First-principles data

CdCu2SiS4 (I-42m) | PET-OMAD-S (machine-learned potential) | shear modulus (Hill average): 29.04 GPa | Young's modulus (Hill average): 77.93 GPa | elastic constant C11: 109.8 GPa | elastic constant C12: 74.60 GPa | elastic constant C13: 69.03 GPa | elastic constant C33: 96.84 GPa
SrLa2SnO6 (R-3) | r2SCAN | hole mass (harmonic mean over directions): 1.215 m_e
TiAlO3 (titanium aluminum oxide) (R-3) | PBEsol | energy of formation: -3.0 eV/atom
ErPtBi (F-43m), +2% biaxial strain in the (001) plane, other dimensions held | PBEsol | net moment: 0.9 μB/atom
CaRh2Zn2B (P4/mmm) | TPSS | calculated band gap: 0.0 eV
ordered Ga0.5Al0.5N (Pmc2_1), -3% isotropic strain within the (001) plane | r2SCAN | energy relative to the unstrained cell: 30.98 meV/atom | mean in-plane stress, positive in tension: -15.69 GPa
Mg4SnTe5 (magnesium tin telluride) (Immm) | PET-OMAD-S (machine-learned potential) | lowest optical phonon at the zone centre (negative if imaginary): 48.83 cm⁻¹
Y2InTaO7 (yttrium indium tantalum oxide) (Ama2) | r2SCAN | lowest optical phonon at the zone centre (negative if imaginary): 58.35 cm⁻¹ | mean electronic relative permittivity: 4.376 | long-wavelength refractive index (mean over directions): 2.092
Mg3Zn3S2Te3Se (Cm), -1% uniaxial strain along [010] | PBEsol | lowest optical phonon at the zone centre (negative if imaginary): 32.69 cm⁻¹ | mean electronic relative permittivity: 6.413 | long-wavelength refractive index (mean over directions): 2.533
ordered Mg0.4Zn0.6O (I4/mmm) | PET-OMAD-S+D3(BJ) (machine-learned potential) | volume: 9 Å³/atom
SrCdO2 (R-3m) | PBEsol on HSE06 bands with spin–orbit coupling | electron mobility at 300 K (mean over directions): 176.2 cm²/(V s) | electron mobility at 300 K (in the basal plane): 176.7 cm²/(V s) | electron mobility at 300 K (along c): 175.2 cm²/(V s)
intermetallic Nb5Ni (P4/mmm) | SevenNet-l3i5 (machine-learned potential) | bulk modulus: 170 GPa
intermetallic Sr2NaLaIr (P4/mmm), cell parameters taken from Sr2CaLaIr | PBEsol | resistivity times mean free path, ρλ (along c): 28.97 10⁻¹⁶ Ω m²
AlGaS5 (aluminum gallium sulfide) (I-4) | HSE06 | calculated smallest direct gap: 2.981 eV | hole mass (harmonic mean over directions): 0.918 m_e
Nb (Fd-3m) | EAM (force field) | volume: 19 Å³/atom; vs measured: Nb (Im-3m): volume = 18.07 Å³/atom (diffraction)
TaLa2NaS3O3 (Pc) | AM05 (remark: doubtful: it includes the strain energy of another functional's geometry) | energy of formation: -2.4 eV/atom
Sr2SCl2 (R-3m) | rVV10 | elastic constant C13: 14.43 GPa | elastic constant C33: 25.79 GPa | elastic constant C44: 9.39 GPa | Poisson's ratio (Hill average): 0.279
Rb6OTe2 (P-3m1) | SevenNet-l3i5 (machine-learned potential) | bulk modulus: 16 GPa
Y2NaAgS4 (yttrium sodium silver sulfide) (Pm) | LDA | volume: 22 Å³/atom
L12 Pt3Hf (Pm-3m) | r2SCAN | phonon-limited resistivity at 300 K: 7 μΩ cm
SrNiBr6 (strontium nickel bromide) (R-3m) | HSE06 (remark: doubtful: it relaxed to a cell whose proportions differ from the given one's by over 8%; without LO-TO splitting) | top optical phonon: 286 cm-1
CuAl2Si (P63/mmc) | rMS-RPBEl | volume: 15 Å³/atom
C2F4 (P21/c), at 4 GPa | DSH | calculated band gap: 9.9 eV
Hf3MnO (hafnium manganese oxide) (Pm-3m) | AM05 | lowest optical phonon at the zone centre (negative if imaginary): 108.4 cm⁻¹
Cu2VS4 (P-42m), +2.4% biaxial strain in the (001) plane | r2SCAN+D3(BJ) | lattice constant a: 5.486 Å | lattice constant c: 4.819 Å | density: 3.507 g/cm³ | mean distance to the nearest neighbour: 2.203 Å | shortest distance from V to its first shell of neighbours: 2.175 Å | longest distance from V to its first shell of neighbours: 2.175 Å
intermetallic BeTa (Cmcm), cell parameters taken from BeZr | r2SCAN | phonon-limited resistivity at 300 K: 68 μΩ cm
CaAu2In (Fm-3m) | HISS+SOC | density of states within about 0.2 eV of the Fermi level: 0.299 states/eV per atom | mean Fermi velocity: 12.21 10⁵ m/s
NiP (nickel phosphide) (Cmcm) | SevenNet-l3i5 (machine-learned potential) (remark: doubtful: it relaxed to a cell whose proportions differ from the given one's by over 8%) | volume: 12 Å³/atom; vs measured: NiP (Pbca): volume = 12.72 Å³/atom (diffraction)
HfTiSe4 (P2/m) | r2SCAN (remark: doubtful: it includes the strain energy of another functional's geometry) | energy of formation: -1.4 eV/atom
Zn3MgNa2K2P4 (Fmm2), +2% uniaxial deformation along [100] | r2SCAN+D3(BJ)-ATM | calculated smallest direct gap: 1.301 eV
Cu2Al2SeS3 (C2), -1% uniaxial strain along [010] | LDA | energy relative to the unstrained cell: 0.376 meV/atom | uniaxial stress, positive in tension: -0.653 GPa
intermetallic LaYCo2 (Amm2) | MACE-MPA-0 (machine-learned potential) | volume: 21 Å³/atom